DFT results

BaCaPdAg in C2 / r2SCAN+D3(BJ) / V/N: 28.3 Å3/atom
CmCl3 in P63/m / DFT (PBEsol) / V/N: 23.9 Å3/atom
VMoF6 in R-3 / DFT (r2SCAN) / V/N: 13.1 Å3/atom
B2NP in Pmc21 / hybrid DFT (HSE06) / V/N: 8.6 Å3/atom
ordered Fr2Sb0.5As2.5 in Cm / DFT (PBEsol) / V/N: 42.0 Å3/atom
ordered Ba0.5Ca0.5Pb2 in Pnma / PET-MAD-S 1.6 (machine-learned potential) / V/N: 33.8 Å3/atom
TiRuIrAl in F-43m / DFT (PBEsol) / V/N: 13.7 Å3/atom
BiSb7P6Se2 in Cm / DFT (r2SCAN) (remark: doubtful: it relaxed to a cell whose proportions differ from the given one's by over 8%) / V/N: 25.5 Å3/atom
Co4PdNi in Amm2 / PET-OMat-S (machine-learned potential) / V/N: 11.7 Å3/atom
MoPt2 in C2/m / EAM (force field) / V/N: 15.4 Å3/atom [lab value: MoPt2 (Immm): volume = 14.77 Å³/atom (diffraction)]
Ta2CN in Cmc21 / r2SCAN+rVV10 / V/N: 11.0 Å3/atom
Cu2CdGeSe4 in Fmm2 / PET-OMat-S (machine-learned potential) / V/N: 23.9 Å3/atom
Cs2PbF2Cl2 in I4/mmm / PET-MAD-S 1.6 (machine-learned potential) / V/N: 29.7 Å3/atom
ordered MgAs1.75P0.25 in P1 / MACE-MPA-0 (machine-learned potential) / V/N: 27.0 Å3/atom
TaZn3 in P63/mmc / SevenNet-l3i5 (machine-learned potential) / V/N: 15.3 Å3/atom
chalcopyrite CuInSe2 in I-42d / r2SCAN+D3(BJ) / V/N: 24.2 Å3/atom [lab value: volume = 24.24 Å³/atom (diffraction)]